In experiments on MgNiFe4O8 (alloy, Fd-3m), the saturation moment per atom is 0.2132 μB (nanostructure, 5 K, SQUID saturation magnetization). At the SCAN level, MgNiFe4O8 [R3m] shows a magnetization M of 0.86 μB per atom.
At the PBEsol level, a two-dimensional structure of cobalt chloride (under an in-plane biaxial strain of +2.4%) shows a magnetization M of 1.00 μB per atom.